Calculations on Hg2MgTe3 (I-4m2) with SevenNet-l3i5 (machine-learned potential) yield a lowest optical phonon at the zone centre (negative if imaginary) of 20.71 cm⁻¹.

Calculations on the (0001) facet of Cu3Sn (P6_3/mmc) (t_film = 8.5 Å) with r²SCAN yield a mean distance to the nearest neighbour of 2.602 Å, a distance between the film's outermost nuclei of 6.760 Å and a shortest distance between two atoms of 2.549 Å.

Calculations on S4Se2W3 (Cm) with PET-MAD-S 1.6+D3(BJ) (machine-learned potential) yield an energy of formation of -0.9 eV per atom.

With HSE06@PBE, we obtain for a two-dimensional crystal of As2Se3 (arsenic selenide) (P2_1/c) (number of layers: 1) an electron affinity of 3.5 eV.

Calculations on ordered Al0.25In0.75N (Pm-3m) with PBEsol (remark: doubtful: the cell and its end members may not have kept one structure) yield an energy of mixing from AlN and InN in the Fm-3m structure of 179.3 meV/atom.

With WC, we obtain for a neutral Mg monovacancy (VMg) in ordered Mg0.5Hg0.25Zn0.25O (Amm2) (supercell of 32 atoms) a net spin moment of the cell of 2 μB and a largest spin moment on one atom of 0.341 μB.

Calculations on ordered LiZnAs0.75P0.25 (P-43m) with HSE06@PBE yield a computed band gap of 1.6 eV.

With PBE, we obtain for the (001) facet of MoSi6W2 (C222) (t_film = 19.9 Å) a work function of 4.2 eV.

Calculations on the (100) facet of CoNiSi2 (P2_1) (t_film = 13.2 Å) with LDA yield a density of states within about 0.2 eV of the Fermi level of 0.336 states/eV per atom.

With PBE+D3(BJ), we obtain for the (010) facet of In3PSb2 (Imm2) (t_film = 20.1 Å) an electron affinity of 4.3 eV.

With PBEsol, we obtain for a two-dimensional crystal of SnTe5 a work function of 4.9 eV.

With PW91, we obtain for In substituting for Ge in Ge3Si3N8 (R3) (1 in 6) (remark: doubtful: it includes the strain energy of another functional's geometry) a substitution energy of 2.4 eV.

With HSE06, we obtain for the (010) surface of TiGeO4 (Cmmm) (6.4 Å film) an ionization potential of 9.0 eV.

Calculations on lautite (AsCuS) with PBEsol yield a lattice constant a of 11.26 Å, a lattice constant b of 3.758 Å and a lattice constant c of 5.368 Å. Experimentally, it has a = 11.356, b = 3.754, c = 5.453 Å (diffraction, on the paper's own axes).

With HSE06@PBE, we obtain for the (110) facet of cubic aluminum antimonide (t_film = 8.7 Å) an electron affinity of 3.9 eV. In experiments on the (110) surface of AlSb (F-43m), the electron affinity is 3.6 eV (single crystal, (110) face, 300 K).

With SevenNet-0 (machine-learned potential), we obtain for a neutral N interstitial (N_i) in hcp hafnium (36-atom supercell, referenced to the pure elements) a defect formation energy of -3.7 eV.

Calculations on Te incorporated on the S sublattice (TeS) in ordered In0.75Ga0.25Se0.75S0.25 (P3m1) (1/4 substitution) with HSE06@PBE yield a computed widest gap near the Fermi level of 1.129 eV and a computed gap between filled and empty levels of 1.129 eV.

With MACE-MPA-0 (machine-learned potential), we obtain for the (11-20) facet of As2Ga2InSb (P3m1) (t_film = 4.3 Å) a surface energy of 0.4 J/m².

With PBEsol, we obtain for trirutile O6Ta2V (remark: not the ground state; doubtful: the moment doesn't fit the electron count, so bands are partly filled on this k-mesh) a largest spin moment on one atom of 2.186 μB.

With PBE, we obtain for a neutral Mo vacancy in A15 Mo3Al (Pm-3n) (32-atom cell, Mo-rich) a defect formation energy of 3.4 eV.

Calculations on CoNiPd2 (Pmm2) with EAM (force field) (remark: without LO-TO splitting) yield a top optical phonon of 256 cm⁻¹.

Calculations on titania(B) (C2/m) with HSE06 yield a computed smallest direct gap of 4.713 eV. Experimentally, TiO2 (anatase, I41/amd) has a smallest direct gap of 3.98 eV (experiment quoted from earlier work).

With GFN1-xTB (tight binding), we obtain for Ge3Si8Sn (C2) a shear modulus (Hill average) of 39.16 GPa, a Young's modulus (Hill average) of 101.0 GPa, a highest zone-centre vibration of the computed cell of 446.6 cm⁻¹, an energy of mixing from GeSi2 and SnSi2 in the I-4m2 structure of -51.52 meV/atom, a Poisson's ratio (Hill average) of 0.290 and a Vickers hardness (empirical estimate) of 5.913 GPa.

Calculations on the (001) surface of FeB (Pnma) (4.0 Å film) with PBEsol yield a work function of 4.9 eV. Experimentally, FeB (Pnma) has a work function of 3.6 eV.

Calculations on Ge2MgY2 (P4/mbm) with PBEsol yield a volume of 22 Å³ per atom.

With PBE, we obtain for the (010) facet of CN4Si2 (P2_1/m) (t_film = 5.5 Å) a computed smallest direct gap of 2.424 eV.

With PBE, we obtain for chalcopyrite copper aluminum sulfide (I-42d) a density of 3.419 g/cm³, a mean distance to the nearest neighbour of 2.291 Å, a lattice constant a of 5.336 Å, a lattice constant c of 10.55 Å and a mean distance from Al to its 4 nearest neighbours of 2.280 Å. As measured, CuAlS2 (I-42d) has a density of 3.47 g/cm³ (chalcopyrite) and a = 5.323 Å.

With r2SCAN+rVV10, we obtain for P incorporated on the O sublattice (PO) in alpha-iron(III) oxide (16.7% P-doped) a density of states within about 0.4 eV of the Fermi level of 0.400 states/eV per atom, a spin polarisation near the Fermi level of -55.30 %, a net spin moment of the cell of 9.018 μB and a largest spin moment on one atom of 3.435 μB.

Calculations on HfO2 (hafnia) (P4_2/nmc) with PBE (remark: doubtful: it includes the strain energy of another functional's geometry) yield an energy of formation of -3.5 eV per atom. Experiment gives HfO2 (hafnia) a formation enthalpy of -1113 kJ/mol, or -3.8457 eV/atom (298.15 K).

With PBE, we obtain for a neutral Zr monovacancy (VZr) (8-fold site) in Al3Zr4 (Cmmm) (28-atom supercell, Al-rich conditions) a defect formation energy of 1.5 eV.

Calculations on ordered Zn0.5Cd0.5Sc2O4 (R3m) with PBEsol yield an energy of formation of -2.9 eV per atom.

With r²SCAN, we obtain for the (10-10) facet of ordered Hg0.5Zn0.5S (P6_3mc) (t_film = 10.2 Å) an ionization potential of 5.7 eV.